At the DFT-r2SCAN level, MgZrPdCu (space group F-43m) shows a theoretical band gap of 0.0 eV.
According to DFT-r2SCAN, YCuSnSeS2 (space group Cmcm) has an electron density-of-states effective mass of 1.8 m_0, a conduction-band effective DOS at 300 K of 5.9e+19 per cm³, an energy separation to the next conduction band of 0.20 eV, a m_h of 1.3 m_0, a hole density-of-states effective mass of 2.7 m_0 and an effective density of states for holes at T = 300 K of 1.1e+20 per cm³.
At the r²SCAN+rVV10 level, triclinic C5H8N2O (space group P-1) shows a theoretical volume deformation potential of the minimum direct band gap of 1.68 eV and a bulk modulus −V(∂P/∂V) of 12.4 GPa.
At the DFT-r2SCAN level, monoclinic Pt3Si shows an average imaginary part of the interband relative permittivity (800–2500 nm) of 39.
At the DFT-r2SCAN level, tetragonal LaY6Sc (space group P4/mmm) shows a theoretical band gap of 0.0 eV.
According to DFT-r2SCAN, cubic Ti2MoIr (space group Fm-3m) has an incompressibility of 221 GPa.
At the r²SCAN+rVV10 level, rhombohedral FeSc7Br12 (space group R-3) shows a CBM effective mass of 9.40 m_0.
According to DFT-r2SCAN, tetragonal NiAu5Zn4 (space group P4/mmm) has a cell volume per atom of 15 Å³ per atom.
At the DFT-HSE06 level, monoclinic BaTeO3 (barium tellurite) (space group P21/c) shows a theoretical band gap of 5.1 eV. When it is measured, the band gap is 4.2 eV (powder, diffuse reflectance).
According to DFT-r2SCAN, tetragonal La2Rh3PtP4 (space group P-4m2) has a ρλ along the worst axis of 62.4 ×10⁻¹⁶ Ω m².
At the r²SCAN shifted to the HSE06 gap level, Ba2InNbO6 (space group Fm-3m) shows a static refractive index n(0) of 2.07, an electronic dielectric constant of 4.28, a n at 589 nm of 2.11, a constringence of 33, an E_onset (direct absorption, α = 1/μm) of 5.26 eV and a theoretical onset–gap separation (E_onset − E_gap) of 0.14 eV.
According to DFT-r2SCAN, orthorhombic Mg14ZnSi (space group Amm2) has an optical absorption per unit volume of a small spherical particle in water between 400 and 700 nm of 5.6 μm²/μm³ and an optical absorption per unit volume of a small spherical particle in water between 700 and 1350 nm of 1.4 μm²/μm³.
According to DFT-r2SCAN, monoclinic CeZrTaN3 (space group P21/m) has a principal EFG component V_zz at the Zr site of 4.24 ×10²¹ V/m², a η_Q(Zr) of 0.24, an absolute value of eQV_zz/h at the zirconium nucleus of 18.1 MHz, a highest Zr NQR frequency of 5.35 MHz, a principal EFG component V_zz at the Ta site of 8.01 ×10²¹ V/m² and a η_Q(Ta) of 0.46.
According to r²SCAN+rVV10, monoclinic PbAl2Cl8 (space group C2/c) has an effective mass m_n* for electrons 2° away from the c axis of 1.6 m_0, an electron effective mass m* along a direction tilted 2° from the reciprocal axis a* of 3.3 m_0 and an effective mass of electrons along the crystallographic b axis of 5.0 m_0.
At the r²SCAN+U level, Mg6MnCrO8 (space group P4/mmm) shows an interband ε_2 at 3 eV of 0.17 and an interband ε_2 at 5 eV of 0.32.
At the DFT-r2SCAN level, tetragonal SrPd2InSi (space group P4/nmm) shows an ω_p of 4.90 eV, a Fermi velocity v_F (rms) of 5.81 ×10⁵ m/s, a ρλ of 13.0 ×10⁻¹⁶ Ω m², a minimum plasma energy ħω_p of 4.03 eV, a Drude plasma energy (maximum over directions) of 5.29 eV and a ρ × λ (best axis) of 11.2 ×10⁻¹⁶ Ω m².
At the r²SCAN shifted to the HSE06 gap level, orthorhombic AgAuSe (space group Cmcm) shows a n_a(589 nm) of 3.34, a refractive index along the b axis at 589 nm of 3.45 and a real part of the refractive index for E ∥ c at 589 nm of 3.38.
According to DFT-r2SCAN, tetragonal Ir3Ge (space group I4/mcm) has a DOS(E_F) (with SOC) of 0.55 per eV per atom.
At the r²SCAN+rVV10 level, monoclinic La4SiSbSe2 (space group P2/m) shows a spectral width of the indefinite-permittivity range of 0.00 eV and an average imaginary part of the interband relative permittivity (800–2500 nm) of 4.2.
According to DFT-r2SCAN, CaY3 (space group P-6m2) has a real relative permittivity (n² − k²) at 633 nm of -3.0 and an ε″(633 nm) of 18.
According to DFT-r2SCAN, orthorhombic ZnAl3 (space group Cmmm) has a ρλ along the worst axis of 6.77 ×10⁻¹⁶ Ω m².
According to DFT-r2SCAN, tetragonal Fe2Co2Ni2GaAl (space group P-4m2) has an ω_p of 6.32 eV, a Fermi velocity v_F (rms) of 6.33 ×10⁵ m/s, a ρλ of 10.7 ×10⁻¹⁶ Ω m², a minimum plasma energy ħω_p of 6.10 eV, a Drude plasma energy (maximum over directions) of 6.43 eV and a ρ × λ (best axis) of 10.4 ×10⁻¹⁶ Ω m².
At the DFT-r2SCAN level, orthorhombic SrPdZn2Sn (space group Imm2) shows a principal EFG component V_zz at the Sr site of 1.29 ×10²¹ V/m², a η_Q(Sr) of 0.47, an absolute value of eQV_zz/h at the strontium nucleus of 9.53 MHz, a highest Sr NQR frequency of 1.56 MHz, a principal EFG component V_zz at the Pd site of 6.77 ×10²¹ V/m² and a η_Q(Pd) of 0.47.
At the DFT-r2SCAN level, Mn2WSe4 (space group P1) shows a maximum spin moment within an atomic sphere of 3.59 Bohr magnetons.